Task: estimate the GGA-PBEsol result for the (100) surface of Sr2ZrTiO6 (I4/m) (11.2 Å film).
Answer: electron affinity 3.15 eV

Q: What does HSE06@PBE give for a two-dimensional structure of 1T-hafnium disulfide (3L)?
A: The electron affinity is 4.86 eV.

Q: What does revPBE give for the (100) surface of rutile SnO2 (P42/mnm) (11.9 Å film)?
A: The electron affinity is 6.30 eV.
In the lab, SnO2 (P42/mnm) shows an electron affinity of 4.8 eV.

Task: estimate the DFT-LDA result for rock-salt potassium chloride(0 0 1) surface (Fm-3m) (d_slab = 6.2 Å).
Answer: electron affinity 1.43 eV
In the lab, KCl (Fm-3m) shows an electron affinity of 0.6 eV (published photoelectric threshold minus luminescence-excitation gap).